Computed values

In the lab, unstrained SnO2 (P42/mnm) shows a volume of 11.92 Å³/atom (diffraction).
Q: What does revPBE+D3(BJ) give for rutile SnO2 (P42/mnm) (-1.5% biaxial strain in the (001) plane)?
A: The volume is 12.5 Å³ per atom.

Q: What does PBEsol give for chalcopyrite lithium gallium ditelluride?
A: The volume is 29.4 Å³ per atom.